* NOF [P212121, #19]: rVV10 average volume per atom 13.5 A^3/atom
* Y4S4TeSe [C2/m, #12]: r²SCAN (remark: without LO-TO splitting) highest phonon wavenumber at q = 0 (without LO–TO splitting) 321 1/cm
* FeB-type MnB [Pnma, #62], biaxially strained by +1% in the (100) plane: r²SCAN length of lattice vector a 5.439 Å, unit cell dimension b 2.986 Å, c-axis lattice parameter 4.148 Å, volumetric mass density 6.482 g/cm³, nearest-neighbor distance averaged over all atoms 1.988 Å, shortest Mn–neighbor distance in the first coordination shell 2.165 Å [experiment: MnB (Pnma): a = 5.58, b = 2.98, c = 4.15 Å (room-temperature XRD, on the paper's own axes); unstrained MnB (orthorhombic, Pnma): density = 6.45 g/cm³]
* BaSrZr2O6 [I-42m]: GGA-PBEsol (remark: doubtful: the cell and its end members may not have kept one structure) ΔE_mix vs. I4/mcm BaZrO3 and I4/mcm SrZrO3 5.971 meV/atom
* Pb2SiC3 [P3m1, #156]: r²SCAN average volume per atom 16.1 A^3/atom
* K2NaCuF6 [Fm-3m]: GGA-PBEsol magnetic moment per atom 0.20 μB per atom
* SrZnC2O6 [R-3, #148]: BLYP C13 51.00 GPa, C33 84.18 GPa, C44 24.01 GPa, VRH Poisson's ratio 0.352, aggregate compressional wave velocity V_P 5.485 km s⁻¹, polycrystalline shear wave velocity 2.623 km s⁻¹
* VPt2Ni2 [C2/m, #12]: GGA-PBEsol softest optical mode frequency at q = 0 (negative if unstable) 134.3 1/cm
* Li2SnGeTe4 [Fmm2]: GGA-PBEsol (remark: doubtful: it relaxed to a cell whose proportions differ from the given one's by over 8%; without LO-TO splitting) highest phonon wavenumber at q = 0 (without LO–TO splitting) 352 1/cm
* CaPt2Zn3 [P6/mmm, #191]: GGA-PBEsol softest optical mode frequency at q = 0 (negative if unstable) 88.30 1/cm, phonon-limited in-plane resistivity ρ_ab at 300 K 15.73 μΩ cm, c-axis resistivity due to electron-phonon scattering at 300 K 5.035 μΩ cm, electron-phonon mass enhancement parameter λ 0.314, mean free path of electrons at 300 K 12.63 nm
* TiCoSi [P-62m, #189]: HSE (remark: doubtful: the average over energy may be far from the value at the Fermi level itself, and can even change the other way) electronic DOS in a window of about ±0.2 eV centered on the Fermi energy 0.363 states/eV per atom
* K2CdO2 [I4/mmm, #139]: mBEEF formation energy per atom -1.30 eV per atom